ZnCsP in #64, temperature: 300 / Boltzmann equation in r²SCAN+rVV10 / isotropically averaged lattice contribution to the thermal conductivity at 300 K (vdW-corrected r2SCAN): 1.46 W/(m K) / lattice thermal conductivity along the least conductive direction at 300 K (BTE, r2SCAN): 0.89 W/(m K) / ratio of maximum to minimum directional lattice thermal conductivity at 300 K from the Boltzmann transport equation with the r2SCAN functional: 1.99 / mean relative phonon linewidth at 300 K (BTE, r2SCAN): 3.25 % / Wigner coherence term as a fraction of the total lattice thermal conductivity at 300 K (r2SCAN, Boltzmann transport): 6.84 %
Zn2SeS in R3m, temperature: 300 / Boltzmann equation in r²SCAN+rVV10 / isotropically averaged lattice contribution to the thermal conductivity at 300 K (vdW-corrected r2SCAN): 17.9 W/(m K) / lattice thermal conductivity along the least conductive direction at 300 K (BTE, r2SCAN): 17.53 W/(m K) / ratio of maximum to minimum directional lattice thermal conductivity at 300 K from the Boltzmann transport equation with the r2SCAN functional: 1.03 / mean relative phonon linewidth at 300 K (BTE, r2SCAN): 1.44 % / Wigner coherence term as a fraction of the total lattice thermal conductivity at 300 K (r2SCAN, Boltzmann transport): 0.67 %
Al₄InAs₅ in #82, temperature: 300 / Boltzmann equation in r²SCAN+rVV10 / isotropically averaged lattice contribution to the thermal conductivity at 300 K (vdW-corrected r2SCAN): 26.7 W/(m K) / lattice thermal conductivity along the least conductive direction at 300 K (BTE, r2SCAN): 25.07 W/(m K) / ratio of maximum to minimum directional lattice thermal conductivity at 300 K from the Boltzmann transport equation with the r2SCAN functional: 1.10 / mean relative phonon linewidth at 300 K (BTE, r2SCAN): 0.33 % / Wigner coherence term as a fraction of the total lattice thermal conductivity at 300 K (r2SCAN, Boltzmann transport): 0.30 %
ZnCoS2 in R3m, temperature: 300 / Boltzmann equation in r²SCAN+rVV10 (remark: without scattering by spins) / isotropically averaged lattice contribution to the thermal conductivity at 300 K (vdW-corrected r2SCAN): 46.5 W/(m K) / lattice thermal conductivity along the least conductive direction at 300 K (BTE, r2SCAN): 43.88 W/(m K) / ratio of maximum to minimum directional lattice thermal conductivity at 300 K from the Boltzmann transport equation with the r2SCAN functional: 1.09
L21 SnTiRu₂, temperature: 300 / Boltzmann equation in r²SCAN+rVV10 / isotropically averaged lattice contribution to the thermal conductivity at 300 K (vdW-corrected r2SCAN): 21.1 W/(m K) / lattice thermal conductivity along the least conductive direction at 300 K (BTE, r2SCAN): 21.08 W/(m K) / ratio of maximum to minimum directional lattice thermal conductivity at 300 K from the Boltzmann transport equation with the r2SCAN functional: 1.00 / mean relative phonon linewidth at 300 K (BTE, r2SCAN): 0.28 % / Wigner coherence term as a fraction of the total lattice thermal conductivity at 300 K (r2SCAN, Boltzmann transport): 0.82 %
BiCs₂Sb in #19, temperature: 300 / Boltzmann equation in r²SCAN+rVV10 / isotropically averaged lattice contribution to the thermal conductivity at 300 K (vdW-corrected r2SCAN): 0.23 W/(m K) / lattice thermal conductivity along the least conductive direction at 300 K (BTE, r2SCAN): 0.18 W/(m K) / ratio of maximum to minimum directional lattice thermal conductivity at 300 K from the Boltzmann transport equation with the r2SCAN functional: 1.71 / mean relative phonon linewidth at 300 K (BTE, r2SCAN): 5.00 % / Wigner coherence term as a fraction of the total lattice thermal conductivity at 300 K (r2SCAN, Boltzmann transport): 34.00 %
chalcopyrite zinc tin nitride, temperature: 300 / Boltzmann equation in r²SCAN+rVV10 / isotropically averaged lattice contribution to the thermal conductivity at 300 K (vdW-corrected r2SCAN): 51.0 W/(m K) / lattice thermal conductivity along the least conductive direction at 300 K (BTE, r2SCAN): 49.12 W/(m K) / ratio of maximum to minimum directional lattice thermal conductivity at 300 K from the Boltzmann transport equation with the r2SCAN functional: 1.12 / mean relative phonon linewidth at 300 K (BTE, r2SCAN): 0.38 % / Wigner coherence term as a fraction of the total lattice thermal conductivity at 300 K (r2SCAN, Boltzmann transport): 0.70 %
TiSeS in #160, temperature: 300 / Boltzmann equation in r²SCAN+rVV10 / isotropically averaged lattice contribution to the thermal conductivity at 300 K (vdW-corrected r2SCAN): 3.89 W/(m K) / lattice thermal conductivity along the least conductive direction at 300 K (BTE, r2SCAN): 3.64 W/(m K) / ratio of maximum to minimum directional lattice thermal conductivity at 300 K from the Boltzmann transport equation with the r2SCAN functional: 1.10 / mean relative phonon linewidth at 300 K (BTE, r2SCAN): 3.30 % / Wigner coherence term as a fraction of the total lattice thermal conductivity at 300 K (r2SCAN, Boltzmann transport): 6.00 %; vs experiment: TiSeS (alloy, P-3m1): thermal conductivity = 0.96 W/(m K) (300 K, less the electrons' part)
Ba2SbBr in Fd-3m, temperature: 300 / Boltzmann equation in r²SCAN+rVV10 / isotropically averaged lattice contribution to the thermal conductivity at 300 K (vdW-corrected r2SCAN): 0.99 W/(m K) / lattice thermal conductivity along the least conductive direction at 300 K (BTE, r2SCAN): 0.99 W/(m K) / ratio of maximum to minimum directional lattice thermal conductivity at 300 K from the Boltzmann transport equation with the r2SCAN functional: 1.00 / mean relative phonon linewidth at 300 K (BTE, r2SCAN): 3.00 % / Wigner coherence term as a fraction of the total lattice thermal conductivity at 300 K (r2SCAN, Boltzmann transport): 12.00 %
ZnCdGe₂P₄ in #82, temperature: 300 / Boltzmann equation in r²SCAN+rVV10 / isotropically averaged lattice contribution to the thermal conductivity at 300 K (vdW-corrected r2SCAN): 20.2 W/(m K) / lattice thermal conductivity along the least conductive direction at 300 K (BTE, r2SCAN): 19.59 W/(m K) / ratio of maximum to minimum directional lattice thermal conductivity at 300 K from the Boltzmann transport equation with the r2SCAN functional: 1.05 / mean relative phonon linewidth at 300 K (BTE, r2SCAN): 0.63 % / Wigner coherence term as a fraction of the total lattice thermal conductivity at 300 K (r2SCAN, Boltzmann transport): 0.39 %
tetragonal germanium disulfide in #122, temperature: 300 / Boltzmann equation in r²SCAN+rVV10 / isotropically averaged lattice contribution to the thermal conductivity at 300 K (vdW-corrected r2SCAN): 7.1 W/(m K) / lattice thermal conductivity along the least conductive direction at 300 K (BTE, r2SCAN): 6.01 W/(m K) / ratio of maximum to minimum directional lattice thermal conductivity at 300 K from the Boltzmann transport equation with the r2SCAN functional: 1.56 / mean relative phonon linewidth at 300 K (BTE, r2SCAN): 0.60 % / Wigner coherence term as a fraction of the total lattice thermal conductivity at 300 K (r2SCAN, Boltzmann transport): 1.00 %
Mo₂Ga₃S₇ in #174, temperature: 300 / Boltzmann equation in r²SCAN+rVV10 / isotropically averaged lattice contribution to the thermal conductivity at 300 K (vdW-corrected r2SCAN): 33.0 W/(m K) / lattice thermal conductivity along the least conductive direction at 300 K (BTE, r2SCAN): 1.54 W/(m K) / ratio of maximum to minimum directional lattice thermal conductivity at 300 K from the Boltzmann transport equation with the r2SCAN functional: 31.94 / mean relative phonon linewidth at 300 K (BTE, r2SCAN): 0.39 % / Wigner coherence term as a fraction of the total lattice thermal conductivity at 300 K (r2SCAN, Boltzmann transport): 2.27 %